{"compound": "Ca4Ta2O9", "space_group": "#176", "method": "DFT (r2SCAN)", "cell volume per atom [A^3/atom]": 13.9}
{"compound": "ordered Sn0.375Si0.125Ge0.5", "space_group": "#38", "system": "biaxially strained by +1% in the (100) plane", "method": "MACE-MPA-0 (machine-learned potential)", "E_strained − E_unstrained [meV/atom]": 1.437, "half-trace of the in-plane stress tensor (compression negative) [GPa]": 0.840}
{"compound": "Ba2MgP2", "space_group": "#36", "method": "hybrid DFT (HSE06)", "computed bandgap [eV]": 1.60}
{"compound": "IrAl7", "space_group": "#47", "method": "PET-OMAD-S (machine-learned potential)", "remark": "without LO-TO splitting", "maximum zone-center phonon frequency (no LO-TO splitting) [cm^-1]": 411}
{"compound": "InPbCrF6", "space_group": "#143", "method": "TM", "effective mass of electrons [m_e]": 1.11}
{"compound": "CoCu5", "space_group": "#123", "method": "hybrid DFT (HSE06)", "remark": "without LO-TO splitting", "maximum zone-center phonon frequency (no LO-TO splitting) [cm^-1]": 234}
{"compound": "AgInSO5", "space_group": "#15", "method": "DFT-PBEsol", "cell volume per atom [A^3/atom]": 13.3}
{"compound": "CaAg2GeS4", "space_group": "#23", "system": "+1.5% axial strain along [100] at fixed cross-section", "method": "AM05", "E_strained − E_unstrained [meV/atom]": 1.476, "σ_uniaxial (tensile > 0) [GPa]": 1.522}
{"compound": "ordered Ta0.5Nb0.5Mn", "space_group": "#123", "system": "in the unit cell of HfNbMn2", "method": "PET-OMat-S (machine-learned potential)", "remark": "without LO-TO splitting", "maximum zone-center phonon frequency (no LO-TO splitting) [cm^-1]": 260}
{"compound": "MoNi6Al", "space_group": "#123", "method": "r2SCAN+rVV10", "computed bandgap [eV]": 0.00}
{"compound": "Ag2AsS3", "space_group": "#44", "system": "biaxially strained by -3% in the (100) plane", "method": "DFT-PBEsol", "first-shell As bond distance (max.) [Å]": 2.388, "ε⊥ (normal to the (100) plane) [%]": 1.947}
{"compound": "Ti3Ir", "space_group": "#225", "method": "LAK", "remark": "doubtful: the cells may be in different spin or electronic states, so their differences needn't come from the stated change", "formation energy [eV per atom]": -0.57}
{"compound": "niobium nitride", "space_group": "#109", "system": "biaxially strained by +1.2% in the (001) plane", "method": "DFT (r2SCAN)", "computed direct gap Eg,dir [eV]": 0.746}
{"compound": "TaGe", "space_group": "#63", "method": "MS-B86bl", "cell volume per atom [A^3/atom]": 16.5}
{"compound": "LaO2", "space_group": "#139", "method": "DFT (r2SCAN)", "density of electronic states g(E) within roughly 0.2 eV on either side of the Fermi level [states/eV per atom]": 0.397, "mean magnitude of the group velocity on the Fermi surface [10⁵ m/s]": 5.413, "free-carrier plasma energy averaged over all directions [eV]": 5.015, "unscreened plasma energy in the basal plane [eV]": 1.244, "free-carrier plasma energy in the c direction [eV]": 8.507, "orientation-averaged ρλ product [10⁻¹⁶ Ω m²]": 11.68}
{"compound": "indium monosulfide", "space_group": "#58", "method": "DFT (LDA)", "remark": "doubtful: it relaxed to a cell whose proportions differ from the given one's by over 8%", "computed direct gap Eg,dir [eV]": 1.411, "experiment": "smallest direct gap = 2.58 eV (orthorhombic, single crystal, 10 K, optical absorption)"}
{"compound": "PbHg3Se2Te2", "space_group": "#8", "method": "PBEsol0", "cell volume per atom [A^3/atom]": 31.4}
{"compound": "copper metasilicate", "space_group": "#51", "system": "+3% [010] uniaxial strain", "method": "rVV10", "remark": "not the ground state", "softest optical mode frequency at q = 0 (negative if unstable) [cm^-1]": 44.93}
{"compound": "In2GaTeSe2", "space_group": "P3m1", "system": "-1.6% uniaxial strain along [11-20]", "method": "r2SCAN+D3(BJ)", "remark": "without LO-TO splitting", "maximum zone-center phonon frequency (no LO-TO splitting) [cm^-1]": 260}
{"compound": "ordered CdSnAs0.5Sb1.5", "space_group": "#5", "method": "hybrid DFT (HSE06)", "cell volume per atom [A^3/atom]": 33.0}
{"compound": "vanadium digermanide", "space_group": "#139", "method": "DFT (r2SCAN)", "incompressibility [GPa]": 146}
{"compound": "ordered Sn0.3Si0.7", "space_group": "#119", "system": "biaxially strained by -0.5% in the (001) plane", "method": "hybrid DFT (HSE06)", "E_strained − E_unstrained [meV/atom]": 0.541, "half-trace of the in-plane stress tensor (compression negative) [GPa]": -0.704}
{"compound": "SrIrZn2", "space_group": "#160", "system": "biaxially strained by -3% in the (0001) plane", "method": "SevenNet-l3i5 (machine-learned potential)", "cell volume per atom [A^3/atom]": 21.9}
{"compound": "BaGeSi", "space_group": "P-6m2", "method": "SCAN", "density of electronic states g(E) within roughly 0.2 eV on either side of the Fermi level [states/eV per atom]": 0.537}